triclinic In$_{5}$GaAs$_{3}$PSb$_{2}$ [P1, triclinic], (010) biaxial strain, ε$_{∥}$ = +2.4%, ε$_{⊥}$ = 0 by optB86b-vdW → calculated bandgap energy 0.0 eV
monoclinic Ca$_{3}$AlGa$_{2}$Si$_{2}$NbO$_{14}$ [C2, monoclinic] by HSE06 hybrid DFT → calculated bandgap energy 5.4 eV
CaPt3Al2 [P6/mmm] by DFT (PBEsol) → calculated bandgap energy 0.0 eV
orthorhombic InGa$_{2}$P$_{3}$ [Imm2, orthorhombic] by AM05 → calculated bandgap energy 1.3 eV
tetragonal In$_{3}$GaAs$_{4}$ [P-4m2, tetragonal] by LC-ωPBE → calculated bandgap energy 5.1 eV [measured: In3GaAs4 (alloy, F-43m): band gap 0.57 eV (13 K, photoluminescence)]
cubic Sr$_{4}$Zr$_{3}$PbO$_{12}$ [Im-3m, cubic], same cell size and shape as Ba$_{4}$Zr$_{3}$PbO$_{12}$ by r2SCAN meta-GGA → calculated bandgap energy 2.8 eV
triclinic RbCdIrBr$_{5}$Cl [P1, triclinic] by HISS → calculated bandgap energy 4.2 eV
LaGe2TaO8 [I-4m2] by mTASK → calculated bandgap energy 4.3 eV
Au2MgSiTe4 [I-4] by PBE0+SOC → calculated bandgap energy 1.3 eV
hexagonal BP [P-6m2, hexagonal], -3% [1-100] uniaxial strain, lateral dimensions fixed by HISS → calculated bandgap energy 1.2 eV [measured: unstrained BP (zinc blende, F-43m): band gap 2.0 eV]
monoclinic Ba$_{2}$MgCdZn$_{2}$Se$_{6}$ [C2/m, monoclinic], +0.8% biaxial strain parallel to (010) by DD-RSH-CAM → calculated bandgap energy 3.3 eV
ScCu3In2O6 [P-3m1] by AK13 → calculated bandgap energy 1.3 eV
Zn4SSe2Te [Amm2] by HSE06 hybrid DFT → calculated bandgap energy 1.7 eV
Cu3As [Pm-3m] by HSE06 hybrid DFT → calculated bandgap energy 1.7 eV
trigonal MgHg$_{2}$Zn$_{3}$S$_{6}$ [P3m1, trigonal], pressurized to 0.5 GPa by GW (G0W0 from HSE06) → calculated bandgap energy 2.2 eV
rhombohedral Ca$_{4}$N$_{2}$HCl [R-3m, rhombohedral] by HSE06 hybrid DFT → calculated bandgap energy 3.2 eV
monoclinic BeCu$_{2}$GeSeS$_{3}$ [Cm, monoclinic] by DFT (PBEsol) (remark: doubtful: the gap is so narrow that the bands may be crossed or inverted) → calculated bandgap energy 0.1 eV
tetragonal InGa$_{2}$P$_{2}$As [I-4m2, tetragonal], pressurized to 1 GPa by SCAN → calculated bandgap energy 1.1 eV
tetragonal AgInAt$_{4}$ [I-4, tetragonal], +1.6% biaxial strain parallel to (001) by r2SCAN0+SOC → calculated bandgap energy 2.1 eV
cubic CdSnF$_{6}$ [Fm-3m, cubic], pressurized to 16 GPa by WC → calculated bandgap energy 4.0 eV
monoclinic Mg$_{6}$SSe$_{2}$Te$_{3}$ [Pm, monoclinic] by r2SCAN meta-GGA → calculated bandgap energy 2.5 eV
Ag2BiGaO4 [P-3m1] by M06-HF → calculated bandgap energy 9.0 eV
trigonal Ti$_{3}$VC$_{2}$Sn$_{2}$ [P3m1, trigonal] by HSE06 hybrid DFT → calculated bandgap energy 0.0 eV
monoclinic Rb$_{3}$NaI$_{8}$ [Cm, monoclinic] by HSE06 hybrid DFT → calculated bandgap energy 1.9 eV